Computed values

orthorhombic Ba5Pd6 (space group Cmmm) by DFT (r2SCAN) => bulk elastic modulus 38 GPa
rhombohedral SnGe (space group R-3m), (0001)-oriented surface by DFT (r2SCAN) => work function φ 4.51 eV
rhombohedral ZnSc8Hf3Zr4N16 (space group R-3m) by DFT (r2SCAN) => bulk elastic modulus 234 GPa
monoclinic MgPtO3 (space group C2/m) by DFT (r2SCAN) => ρ_calc 7.63 g/cm^3, formation energy ΔE_cp relative to the most competing phases 73 meV per atom, cohesive energy (E_coh) 4.70 eV/atom
tetragonal Cs2CdTiO4 (space group I-4) by DD-RSH-CAM with spin-orbit coupling => calculated electronic band gap 6.49 eV
Ca2Y2TeSe3 (space group R-3m) by DFT (r2SCAN) => total magnetic moment per atom 0.00 μB per atom
triclinic Cu4B9Se9 (space group P-1) by r²SCANh => volume 20.6 Å³ per atom
triclinic Cs6Rb2HfSnO8 (space group P1) by DFT (r2SCAN) => volume 25.3 Å³ per atom
Ga3Al3O8 (space group Cm) by hybrid DFT (HSE06) => highest principal lattice thermal conductivity at 300 K from the Peierls–Boltzmann equation with the HSE06 hybrid functional 29.96 W/(m K)
tetragonal Hf2Zr2CuAu (space group P4/mmm) by DFT (r2SCAN) => modulus of rigidity 53 GPa, Young's modulus E 141 GPa
VO(AsO4) (space group P4/n) by r²SCAN+rVV10 => ρ_calc 4.18 g/cm^3, formation energy ΔE_cp relative to the most competing phases 7 meV per atom, cohesive energy (E_coh) 5.04 eV/atom
monoclinic Fe3Rh2TeSe12 (space group P2/m) by DFT (r2SCAN) => modulus of rigidity 57 GPa, Young's modulus E 139 GPa
Fe2O3 (space group Pnnm) by r²SCAN+U => volume 12.1 Å³ per atom [measured: Fe2O3 (R-3c): volume 10.06 Å³/atom (diffraction)]
Y2TeO6 (space group P321), (10-11) surface by DFT (r2SCAN) (remark: may be polar) => surface formation energy 1.35 J m-2
hexagonal VSe (space group P63/mmc) by Boltzmann equation in r²SCAN => coherence fraction κ_C/(κ_P + κ_C) at 300 K from r2SCAN BTE calculations 0.88 %, mean fractional phonon linewidth ⟨Γ/ω⟩ at T = 300 K from r²SCAN 0.6 %
orthorhombic Ba2TiO4 (space group Fmm2) by DFT (PBEsol) => e_33,max 9.16 C/m2, largest g_33 over all crystal orientations 40.9 mV m/N, d_h 44.3 pC/N, maximum electromechanical coupling coefficient k_t² 29.3 %, minimum principal piezoelectric strain coefficient for a field along the polar axis -27.4 pC/N, maximum thickness-shear mode (TSM) coupling k² 43.6 %